DFT results

According to sX-LDA, YHfPt4Ga2 in P-6m2 has a computed energy gap of 0.00 eV.
At the TASK level, Zr2NS in P63/mmc shows a computed energy gap of 0.00 eV.
According to HISS, MgCd2S2Te in P3m1, no. 156 has a computed energy gap of 1.34 eV.
At the HISS level, Sn3Se4 in Pbam, no. 55 (remark: doubtful: it relaxed to a cell whose proportions differ from the given one's by over 8%) shows a computed energy gap of 0.49 eV.
At the DFT (r2SCAN) level, CaCdCu4O6 in Pmm2, no. 25 (-1.5% equibiaxial strain in (100)) shows a computed energy gap of 0.00 eV.
At the PBEsol+SOC level, Ba3InO in Pm-3m, no. 221 shows a computed energy gap of 0.00 eV.
According to optB88-vdW, FeSi-type RuGe (+0.75% equibiaxial strain in (111)) (remark: doubtful: the gap is so narrow that the bands may be crossed or inverted) has a computed energy gap of 0.09 eV. When unstrained RuGe (B20 cubic, P213) is measured, the band gap is 0.15 eV (ceramic, electrical resistivity).
According to evGW@r2SCAN, BaPtSeO6 in P312, no. 149 has a computed energy gap of 4.84 eV.